Calculated properties

Q: What does r2SCANh give for LuGa28Al3O48 (P1)?
A: The magnetic moment is 0.00 μB per atom.

Q: What does r2SCAN give for Pd₅CdSe (#123)?
A: The magnetic moment is 0.00 μB per atom.

Q: What does r2SCAN give for manganese gallium nitride (Mn₃GaN) (#221)?
A: The magnetic moment is 0.69 μB per atom.

Task: estimate the r2SCAN result for WNi₁₂Ga₃ (#123) (remark: the magnetic order is undecided).
Answer: magnetic moment 0.07 μB per atom

Q: What does HSE06 give for In2SeS2 (I41md)?
A: The magnetic moment is 0.00 μB per atom.

Task: estimate the r2SCAN result for Cd₂ZnSe₃ (#44).
Answer: magnetic moment 0.00 μB per atom

Task: estimate the r2SCAN result for Ag₁₁ZnV₁₂F₇₂ (#12) (remark: the magnetic order is undecided).
Answer: magnetic moment 0.01 μB per atom

Q: What does r2SCAN give for Y₃₁TcAg₃₂ (#229)?
A: The magnetic moment is 0.00 μB per atom.

Task: estimate the r2SCAN result for CrB-type manganese monoboride.
Answer: magnetic moment 1.04 μB per atom
When it is measured, the saturation moment per atom is 0.77 μB (10 K, vibrating-sample magnetometry).

Task: estimate the r2SCAN result for Zr₆Si₂O₁₅ (#8).
Answer: magnetic moment 0.00 μB per atom

Task: estimate the r2SCAN result for Er₃Sb₂Se (#71) (remark: 4f moments left out).
Answer: magnetic moment 0.00 μB per atom

Task: estimate the HSE06 result for Cu₂SnSeS₂ (#9).
Answer: magnetic moment 0.00 μB per atom

Q: What does r2SCAN give for Hf9W4Ni (P63/mmc)?
A: The magnetic moment is 0.00 μB per atom.

Task: estimate the r2SCAN result for VNi₂₇Si₂₆ (#221).
Answer: magnetic moment 0.00 μB per atom

Q: What does r2SCAN+rVV10 give for zirconium nitride chloride (ZrNCl) (#166)?
A: The magnetic moment is 0.00 μB per atom.

Task: estimate the r2SCAN+U result for La₂MgMnO₆ (#148).
Answer: magnetic moment 0.00 μB per atom